DFT results

## NbMo (Cmmm), -1.5% biaxial strain in the (100) plane
DFT-PBE results
DOS within ~0.2 eV of E_F: 0.626 states/eV per atom
average Fermi velocity: 7.587 10⁵ m/s
energy difference ΔE with respect to the unstrained lattice: 9.599 meV/atom
mean in-plane stress (negative in compression): -6.297 GPa

## 21R-silicon carbide
DFT-PBEsol results
a-axis length: 3.081 Å
unit-cell edge length c: 52.89 Å
ρ_calc: 3.216 g cm⁻³
mean NN distance: 1.886 Å
smallest first-neighbour distance of carbon: 1.885 Å
longest center-to-vertex distance in the C coordination polyhedron: 1.894 Å
experimental value: a = 3.08, c = 52.89 Å (21R); SiC (mixed 4H and 6H, P63mc): density = 3.21 g/cm³ (ceramic, sintered with 1.5 wt% C added, about 0.6 wt% O in powder)

## HfZr₅N₆ (P6̄m2), +3.6% biaxial strain in the (10-10) plane
DFT-r2SCAN results
atomic volume: 12.6 Å³/atom

## Co3Ag3Sb2 (P4mm)
DFT-PBEsol results
DOS within ~0.2 eV of E_F: 0.995 states/eV per atom
spin polarization near E_F: -53.87 %
maximum local spin moment: 1.597 Bohr magnetons

## Mn₃IrN (P4̄m2)
DFT-HSE06 results
net spin moment: 0.00 μB per atom

## In₄TeSe₂S (R3m)
PBE+D3(BJ) results
a-axis length: 4.074 Å
unit-cell edge length c: 49.82 Å
ρ_calc: 5.405 g cm⁻³
mean NN distance: 2.681 Å
smallest first-neighbour distance of selenium: 2.667 Å
longest center-to-vertex distance in the Se coordination polyhedron: 2.674 Å

## β-silicon nitride, -1.6% biaxial strain in the (10-10) plane
RPBE results
computed E_g: 4.39 eV
experimental value: unstrained Si3N4 (Fd-3m): band gap = 4.85 eV (powder, soft X-ray emission and absorption)

## GaAsP₂Se₆ (P2₁), +1% biaxial strain in the (100) plane
DFT-r2SCAN results
computed direct band gap: 0.627 eV

## Hf₂V₂Si₃Ge (Pm)
DFT-r2SCAN results
a-axis length: 5.045 Å
lattice parameter b: 3.637 Å
unit-cell edge length c: 7.106 Å
ρ_calc: 8.312 g cm⁻³
mean NN distance: 2.498 Å
angle β between the conventional lattice vectors a and c: 109.4 degrees

## Cr (chromium) (Im3̄m), at 3 GPa
CHGNet 0.3.0 (machine-learned potential) results
atomic volume: 11.5 Å³/atom
experimental value: Cr (Im-3m) at ambient pressure: volume = 11.99 Å³/atom (diffraction)

## Sb₂SeTe₂, two-dimensional crystal, +1% biaxial strain in its plane
DFT-PBE results
remark: doubtful
ionization potential (IP): 5.61 eV

## Hf₂Ti₃Mo₃N₈ (Pm), at 5 GPa
DFT-PBE results
longest center-to-vertex distance in the N coordination polyhedron: 2.482 Å
ΔV/V_0: -1.852 %

## MgCd₂ZnSe₄ (Cm)
PET-OMat-S (machine-learned potential) results
bulk modulus: 46 GPa

## ZB gallium arsenide
r2SCAN0 results
computed E_g: 1.90 eV
experimental value: band gap = 1.35 eV (cubic)

## cesium tin(IV) iodide double perovskite, -1% biaxial strain in the (001) plane
DFT-r2SCAN results
remark: without LO-TO splitting
highest-frequency Γ mode without LO–TO splitting: 160 1/cm

## MgAlSe₂I (P2/m)
PBE+D3(BJ) results
effective mass of electrons: 0.17 mₑ

## ZB indium phosphide
PBEsol+D3(BJ) results
remark: doubtful
total (electronic + ionic) dielectric constant: 14.2
experimental value: static permittivity = 12.61 (zincblende, infrared reflectance oscillator fit)

## SnSi2CGe2 (Cm), +2.4% biaxial strain in the (001) plane
DFT-PBE results
atomic volume: 19.9 Å³/atom

## ZrCrMnOs (I-4m2), on the lattice of ZrMoMnOs
DFT-PBE results
net spin moment: 0.00 μB per atom

## CoNi₄Si₁₀ (R3̄m), at 6 GPa
GFN1-xTB (tight binding) results
atomic volume: 13.9 Å³/atom

## wurtzite SiGe (P6₃mc), +3.6% biaxial strain in the (0001) plane, other dimensions held
vdW-DF-cx results
lowest zone-center optical phonon frequency (negative if imaginary): 67.07 1/cm

## CoPt₃Ge₄ (Pm), +0.8% biaxial strain in the (010) plane
DFT-PBE results
atomic volume: 16.0 Å³/atom

## ZrFe₄Al₈ (I4/mmm)
DFT-PBE results
atomic volume: 14.1 Å³/atom

## MgSn₃O₄ (Cm), +2.4% uniaxial strain along [001]
r2SCAN+rVV10 results
energy difference ΔE with respect to the unstrained lattice: 1.401 meV/atom
uniaxial stress (tension positive): 1.075 GPa

## Si2CGe (P3m1), -1.5% biaxial strain in the (0001) plane
PET-OMAD-S (machine-learned potential) results
atomic volume: 14.6 Å³/atom

## CdZnO₂ (R3m)
PBEsol0 results
computed E_g: 1.93 eV

## BiAsSTe2, sheet, on the lattice of BiSbSTe2
HSE06@PBE results
remark: doubtful
ionization potential (IP): 5.68 eV

## CoIrNiAl (Pmmm)
PET-OMat-S (machine-learned potential) results
lowest zone-center optical phonon frequency (negative if imaginary): 131.0 1/cm

## RbAgF₃ (Pm3̄m), +0.5% uniaxial strain along [111]
SevenNet-0 (machine-learned potential) results
remark: without LO-TO splitting
highest-frequency Γ mode without LO–TO splitting: 328 1/cm
experimental value: unstrained RbAgF3 (tetragonal distorted perovskite, I4/mcm): highest zone-centre phonon = 477 cm⁻¹ (powder, 300 K, Raman)

## Ti₂ZnSn (Pmmm)
DFT-PBEsol results
longest center-to-vertex distance in the Ti coordination polyhedron: 3.006 Å

## NiAs-type BaO (P63/mmc), +0.5% biaxial strain in the (0001) plane
DFT-r2SCAN results
total (electronic + ionic) dielectric constant: 24.2
experimental value: unstrained BaO (Fm-3m): static permittivity = 34 (dielectric measurement up to radio frequencies)

## MgBe₂N₂ (P3̄m1)
PBEsol+D3 results
bulk modulus: 201 GPa